{"formula": "Na2HOI", "sg": "Pnma", "xc": "PBE+D3(BJ)", "computed minimum direct energy gap [eV]": 3.456}
{"formula": "ordered Ge₀.₆₂₅Sn₀.₃₇₅", "sg": "P3m1, trigonal", "case": "under uniaxial strain of -1.2% in the [0001] direction", "xc": "PET-OMat-S (machine-learned potential)", "E_strain [meV/atom]": 1.264, "uniaxial stress (+ tensile, − compressive) [GPa]": -1.170}
{"formula": "PbSi₄C₃Ge₂", "sg": "P3m1, trigonal", "xc": "LDA", "cell volume per atom [Å³/atom]": 14.4}
{"formula": "Mn₂PCl", "sg": "P3m1, trigonal", "xc": "PET-OMat-S (machine-learned potential)", "remark": "not the ground state", "bulk elastic modulus [GPa]": 60}
{"formula": "Ti2GeSi3", "sg": "C2", "xc": "LDA", "density of states within about 0.2 eV of the Fermi energy [states/eV per atom]": 0.363}
{"formula": "CoFe", "sg": "Cmmm", "case": "-2% biaxial strain in the (001) plane", "measured": "unstrained CoFe (Pm-3m): volume = 11.66 Å³/atom (diffraction)", "xc": "PBEsol", "cell volume per atom [Å³/atom]": 10.8}
{"formula": "SnGeSSe", "sg": "R3m", "xc": "LDA", "remark": "without LO-TO splitting", "ω_max(Γ) [cm⁻¹]": 213}
{"formula": "corundum-type indium oxide", "sg": "R3̄c, rhombohedral", "measured": "In2O3 (Ia-3): optical gap = 3.7 eV (roughly, the onset of strong absorption, above a weak onset, at an unstated temperature)", "xc": "PW91", "computed minimum direct energy gap [eV]": 1.089}
{"formula": "Fe₂PtNi intermetallic", "sg": "P2/m, monoclinic", "case": "under uniaxial strain of +3% in the [010] direction", "xc": "LDA", "density of states within about 0.2 eV of the Fermi energy [states/eV per atom]": 1.017, "spin polarisation near the Fermi level [%]": -50.74, "largest local spin magnetic moment μ_spin [μB]": 2.766}
{"formula": "titanium tungsten oxide TiWO₅", "sg": "I4mm, tetragonal", "xc": "PBE", "remark": "doubtful: it includes the strain energy of another functional's geometry", "E_form [eV atom⁻¹]": -2.39}
{"formula": "hafnium tin sulfide HfSnS₄", "case": "2D sheet, with the lattice vectors of TiSnS₄", "xc": "PBE", "electron affinity (EA) [eV]": 6.26}
{"formula": "gallium aluminum antimonide Ga₂AlSb₃", "sg": "Cc, monoclinic", "xc": "SCAN", "remark": "doubtful: it includes the strain energy of another functional's geometry", "E_form [eV atom⁻¹]": -0.17}